DFT results

Compound	Space group	System	Theory	Remark	Result	measured
AgZn₂I₅	P1, No. 1	-	GGA-PBEsol	doubtful: it relaxed to a cell whose proportions differ from the given one's by over 8%	formation energy from the elements -0.62 eV/atom	-
PtNiCuAl₃	Amm2, No. 38	-	r²SCAN	-	ρ 8.261 g/cc; mean NN distance 2.505 Å; lattice parameter along the a axis 3.891 Å; length of lattice vector b 3.923 Å; unit cell dimension c 10.49 Å; mean distance between the platinum site and the 13 closest atoms 2.716 Å	-
Sc₂ZnCdSn₂	Amm2, No. 38	-	GGA-PBEsol	-	ρ 6.801 g/cc; mean NN distance 2.853 Å; avg. distance from Zn to its 3 NNs 2.716 Å; avg. distance from Cd to its 3 NNs 2.716 Å	-
YTi₂N₃	I4/mmm, No. 139	at 6 GPa	r²SCAN	-	lowest zone-center optical phonon frequency (negative if imaginary) 196.5 cm⁻¹	-
YAl₃O₆	R3, No. 146	+0.75% [0001] uniaxial strain	HISS	-	theoretical band-gap energy 8.19 eV	-
L12 TiIr₃	Pm3̄m, No. 221	-	GGA-PBEsol	-	volume per atom 14.1 Å3/atom	volume 14.21 Å³/atom (diffraction)
AuGaTe₂	P1, No. 1	-	HSE06+D3(BJ)	-	lowest zone-center optical phonon frequency (negative if imaginary) 23.67 cm⁻¹	-
Hf3VN4	P-6m2	-	MACE-MPA-0 (machine-learned potential)	-	K_0 240 GPa	-
Sc₂Co₃Ir₃B₄	Cmmm, No. 65	-	HSE03	-	DOS within ~0.4 eV of E_F 0.323 states/eV per atom	-
In₅P₄Sb	I4̄, No. 82	-	PET-OMat-S (machine-learned potential)	-	formation energy from the elements -0.19 eV/atom	-
Ba2MgSeO6	Fm-3m	-	AM05	-	lowest zone-center optical phonon frequency (negative if imaginary) 132.3 cm⁻¹	-
CoPt7	Fm-3m	-	PBEsol+SOC	doubtful	DOS within ~0.2 eV of E_F 1.462 states/eV per atom	-
FrCsAgAlCl6	F-43m	-	GGA-PBEsol	-	average electron effective mass 0.30 m0	-
WMoO₄	Cmmm, No. 65	-0.75% [001] uniaxial strain	r²SCAN	-	DOS within ~0.2 eV of E_F 0.283 states/eV per atom; isotropically averaged Drude plasma energy 4.105 eV; direction-averaged ρλ 16.14 10⁻¹⁶ Ω m²; E_strain 0.736 meV per atom; uniaxial stress (tension positive) -3.188 GPa	-
ZnCrF6	R-3	+2.4% uniaxial strain along [0001]	HSE	-	lowest zone-center optical phonon frequency (negative if imaginary) 94.21 cm⁻¹	-
ZrS	P4/nmm	+1.6% biaxial strain in the (110) plane, other dimensions held	HSE	doubtful	average v_F 5.058 10⁵ m/s	-
Cu₂ZnSiO₄	I4̄, No. 82	-	SevenNet-l3i5 (machine-learned potential)	-	volume per atom 11.6 Å3/atom	-
In₃GaAs₂Sb₂	C2/m, No. 12	-	HSE	-	volume per atom 24.4 Å3/atom	-
Al₃PAs₂	P3m1, No. 156	(0001) in-plane biaxial strain of +1.6%	GFN1-xTB (tight binding)	-	E_strain 4.637 meV per atom; mean biaxial stress (tension positive) 2.105 GPa	-
orthorhombic perovskite MgTiO₃	-	-	HSE	without LO-TO splitting	highest phonon wavenumber at q = 0 (without LO–TO splitting) 814 cm⁻¹	MgTiO3 (R-3): highest zone-centre phonon 714 cm⁻¹ (powder, 293 K, Raman spectroscopy)
Rb2KAu3Bi2	R-3m	at 2 GPa	r²SCAN	-	lowest zone-center optical phonon frequency (negative if imaginary) 27.06 cm⁻¹	-
ZrO2	Pca21	-	HSE06+BSE	-	exciton binding energy (lowest direct state) 0.572 eV; spectral position of the lowest-energy bright exciton 5.119 eV; refractive index at 589 nm including excitonic effects 2.240	ZrO2 (phase not stated): refractive index 2.2 (average index)
BeZn₄SeTe₄	Imm2, No. 44	(001) in-plane biaxial strain of +0.75%	r²SCAN	-	volume per atom 26.3 Å3/atom	-
Sc₃AgZn₃Si₂	P6̄2m, No. 189	-	HSE	-	theoretical band-gap energy 0.00 eV	-
AlBF₄	I4̄2m, No. 121	-	HSE	-	ρ 1.915 g/cc; mean NN distance 1.628 Å; lattice parameter along the a axis 5.322 Å	-
LiSc₂AuO₂Te₂	P4̄m2, No. 115	-	r²SCAN	-	volume per atom 17.9 Å3/atom	-
In₂BiP	P4̄m2, No. 115	-	LDA	-	mixing energy relative to InP and InBi in the F4̄3m structure 76.03 meV per atom	-
NiPtAl₂	P4/mmm, No. 123	-1.6% [001] uniaxial strain	rVV10	-	theoretical band-gap energy 0.00 eV	-
SrCdWMoO₈	I4̄, No. 82	-	HSE	-	theoretical minimum direct band gap 4.396 eV	-
Cd₂Zn₃S₂Se₃	R3m, No. 160	(112̄0) in-plane biaxial strain of +2%	Stillinger-Weber (force field)	-	E_strain 7.326 meV per atom; mean biaxial stress (tension positive) 2.472 GPa	-
Pt₃Au₆ZnHg₂	Cmm2, No. 35	(100) in-plane biaxial strain of -1%	HSE	-	theoretical band-gap energy 0.00 eV	-
Nb₂AgC	R3̄m, No. 166	-	GAM	-	DOS within ~0.2 eV of E_F 0.494 states/eV per atom; average v_F 4.354 10⁵ m/s	-